Simulation summary

corundum V2O3 (R-3c), (0001) surface, 9.5 Å film by DFT-PBE (remark: doubtful: it includes the strain energy of another functional's geometry) → surface energy 1.69 J/m2
TiSnS4, (110) film, about 8 Å thick (on the ordered crystal's own axes), with Se for the outermost S by DFT-r2SCAN → electron affinity 5.48 eV
hexagonal Ag$_{3}$Cd (P6$_{3}$/mmc), (0001) facet, 9.5 Å film by WC (remark: doubtful: it includes the strain energy of another functional's geometry) → surface energy 0.94 J/m2
cubic LiBeIrCu (F$\bar{4}$3m), neutral Be on the Ir site (Be$_{Ir}$), 32-atom cell, from the pure elements by DFT-PBEsol → defect formation energy 1.04 eV
rhombohedral GaAl$_{3}$O$_{6}$ (R3), neutral Li interstitial (Li$_{i}$), 40-atom cell, from the pure elements by DFT-PBEsol → defect formation energy 2.19 eV
Nb$_{3}$Au$_{2}$, (001) slab, about 8 Å thick by DFT-PBEsol → lattice constant a 3.371 Å, mean distance to the nearest neighbour 2.817 Å, height between the outermost atoms 6.019 Å
YNbO4 (P2/c) by DFT (LDA) → computed band gap 3.30 eV; vs observed: YNbO4 (C2/c): band gap 4.1 eV (powder, absorption edge and luminescence excitation)
hexagonal WMo$_{3}$N$_{4}$ (P$\bar{6}$m2), neutral Mo on the W site (Mo$_{W}$), 32-atom cell by DFT-PBE → density of states within about 0.4 eV of the Fermi level 0.433 states/eV per atom